Simulation summary

With GLLB-SC, we obtain for monoclinic ZrO2 in P21/c (-4.5% biaxial strain in the (001) plane) (remark: doubtful) a mean electron mass of 1.99 electron masses.
With BLYP, we obtain for tetragonal BaCdMoWO<sub>8</sub> in I-4, no. 82 a mean electron mass of 0.92 electron masses.
Calculations on cubic Pt<sub>2</sub>BeSi in Fm-3m, no. 225 with PBEsol yield a density of 13.96 g/cm³, a mean distance to the nearest neighbour of 2.546 Å, a lattice constant a of 5.881 Å and a mean distance from the Si site to its 8 nearest neighbours of 2.546 Å.
Calculations on trigonal ScBN<sub>2</sub> in P-3m1, no. 164 (at the lattice parameters of AlBN<sub>2</sub>) with rev-vdW-DF2 yield a mean distance to the nearest neighbour of 1.788 Å and a mean distance from the Sc site to its 3 nearest neighbours of 1.912 Å.
With PET-OMat-S (machine-learned potential), we obtain for orthorhombic MnFe<sub>2</sub>Co in Pmmm, no. 47 a shear modulus (Hill average) of 63.88 GPa and a Young's modulus (Hill average) of 152.1 GPa.
With r2SCAN, we obtain for a sheet of WSSe (remark: doubtful) an ionization potential of 5.97 eV.
With PBEsol, we obtain for Ta3Nb3Sn2 in Pmm2 a longest distance from Nb to its first shell of neighbours of 3.266 Å.
Calculations on orthorhombic MgCoO<sub>2</sub> in Ama2, no. 40 with PBE yield a net moment of 0.75 μB per atom.
With PBEsol, we obtain for SiC in P3m1 a volume of 10.4 Å³ per atom. Experiment gives SiC (R3m) a volume of 10.36 Å³/atom (diffraction).
Calculations on hexagonal ScPbPCl<sub>2</sub> in P-6m2, no. 187 with HSEsol yield a theoretical smallest direct gap of 1.627 eV.
With SevenNet-0 (machine-learned potential), we obtain for hexagonal HfSiC<sub>2</sub> in P6<sub>3</sub>mc, no. 186 (+1.5% (10-10) biaxial strain, out-of-plane dimension fixed) an energy relative to the unstrained cell of 7.401 meV/atom and a mean in-plane stress, positive in tension of 5.993 GPa.
With LDA, we obtain for face-centered cubic Ru an elastic constant C44 of 284.7 GPa, a Poisson's ratio (Hill average) of 0.252, a longitudinal speed of sound in a polycrystal of 7.146 km/s, a transverse speed of sound in a polycrystal of 4.113 km/s and an elastic Debye temperature of 575.7 K. When Ru (P63/mmc) is measured, the longitudinal speed of sound is 6530 m/s and the Debye temperature is 600 K (0 K). When Ru (hcp, P63/mmc) is measured, the Poisson's ratio is 0.25 (298 K, annealed) and the transverse speed of sound is 3740 m/s.
With PBEsol, we obtain for tetragonal ordered Ge<sub>0.5</sub>Si<sub>0.5</sub>O<sub>2</sub> in I4<sub>1</sub>md, no. 109 (ε = +1% along [110], all other strain components zero) a mean electron mass of 0.33 electron masses.
Calculations on alpha-WO<sub>3</sub> in P4/nmm, no. 129 (+1.5% (001) biaxial strain) with PET-OMat-S (machine-learned potential) (remark: doubtful) yield an energy relative to the unstrained cell of 11.84 meV/atom and a mean in-plane stress, positive in tension of 8.784 GPa.
Calculations on TiTaAlC in P-3m1 (P-3m1 order with 0% unlike pairs) with WC yield a theoretical band gap of 0.00 eV.
Calculations on orthorhombic ordered In<sub>0.5</sub>Ga<sub>0.5</sub>Te in I222, no. 23 (ε = +2.25% along [100], all other strain components zero) with PBE yield an energy relative to the unstrained cell of 2.333 meV/atom and a uniaxial stress, positive in tension of 1.196 GPa.
With PBEsol, we obtain for rhombohedral ZnSiO<sub>3</sub> in R32, no. 155 (uniaxial strain ε = +4.5% along [11-20]) a lattice constant a of 4.888 Å, a lattice constant c of 12.72 Å, a density of 5.187 g/cm³, a mean distance to the nearest neighbour of 1.826 Å, a shortest distance from O to its first shell of neighbours of 1.749 Å and a longest distance from O to its first shell of neighbours of 1.974 Å. As measured, unstrained ZnSiO3 (amorphous) has a density of 3.86 g/cm³ (glass).
Calculations on hexagonal CdIn<sub>2</sub>GeO<sub>6</sub> in P-6m2, no. 187 with PBEsol yield an energy of formation of -1.35 eV per atom.
With AM05, we obtain for trigonal HfMoN<sub>2</sub> in P-3m1, no. 164 a density of states at the Fermi level of 0.238 states/eV per atom and a mean Fermi velocity of 3.936 10⁵ m/s.
With PBE, we obtain for orthorhombic MnFePt<sub>2</sub> in Pmmm, no. 47 (uniaxial strain ε = +1.6% along [010]) a theoretical band gap of 0.00 eV.
Calculations on tetragonal MoCo<sub>2</sub>Al in P4/mmm, no. 123 with SevenNet-0 (machine-learned potential) yield a shear modulus (Hill average) of 40.17 GPa, a Young's modulus (Hill average) of 109.9 GPa, an elastic constant C11 of 173.6 GPa, an elastic constant C12 of 94.89 GPa, an elastic constant C13 of 130.7 GPa and an elastic constant C33 of 238.0 GPa.
Calculations on orthorhombic Fe<sub>2</sub>Pt<sub>3</sub>PdNi<sub>2</sub> in Pmm2, no. 25 (ε = -2.4% along [001], all other strain components zero) with PBEsol yield a mean distance to the nearest neighbour of 2.559 Å, a shortest distance from Pd to its first shell of neighbours of 2.574 Å and a longest distance from Pd to its first shell of neighbours of 2.717 Å.
Calculations on tetragonal Ni<sub>3</sub>CuAl<sub>4</sub> in P4/mmm, no. 123 (uniaxial strain ε = +1.5% along [001]) with PBEsol yield a mean transverse strain of -0.517 %.
With PBEsol, we obtain for cubic Ti in Fm-3m, no. 225 a bulk modulus of 114 GPa. In the lab, Ti (P63/mmc) shows a bulk modulus of 106.4 GPa (300 K).